Calculated properties

Crystal, Space group, Functional, Result, expt.
MnBe, "Pm3̄m, cubic", DFT-r2SCAN, mean atomic volume 10.1 Å^3/atom, -
LuZnPO, "R3̄m, rhombohedral", DFT-r2SCAN, crystal density 7.54 g/cc; energy relative to competing phases -9 meV atom⁻¹; E_coh 5.01 eV/atom, -
MnNiAl, "P4mm, tetragonal", DFT-r2SCAN, misfit strain ε on the MgAl₂O₄(001) substrate (optimal simple match with symmetry preserved) 2.2 %, -
RaFe₂AsP, "I4mm, tetragonal", DFT-PBE, mean atomic volume 19.7 Å^3/atom, -
full-Heusler Ni₂MnSb, -, DFT-PBE, "largest atomic magnetic moment 3.55 μB; μ_0M_s 0.83 T; modulus of the electron spin polarization P(E_F) 12 %; lowest energy among non-FM spin configurations, referenced to FM 44 meV per magnetic atom", saturation moment per atom = 0.925 μB (low-temperature magnetization)
yttrium selenide fluoride, "P4/nmm, tetragonal", DFT-r2SCAN, mean atomic volume 17.7 Å^3/atom, YSeF (Pnma): volume = 21.28 Å³/atom (diffraction)
Ba₂FeF₆, "I4/mmm, tetragonal", r2SCAN+U, "largest atomic magnetic moment 3.38 μB; μ_0M_s 0.00 T; lowest energy among non-FM spin configurations, referenced to FM -31 meV per magnetic atom", "ordered moment = 3.46 μB (for Fe, 4.2 K)"
YZnPO, "R3̄m, rhombohedral", DFT-r2SCAN, lattice mismatch strain on Si(111) (best symmetry-preserving match) 0.7 %; smallest commensurate supercell area on Si(111) with at most 2% strain 13 Å²; in-plane strain for the best simple symmetry-conserving match to the silicon (111) substrate 0.7 %; strain ε at the optimal simple lattice match with Si(111) 0.7 %, -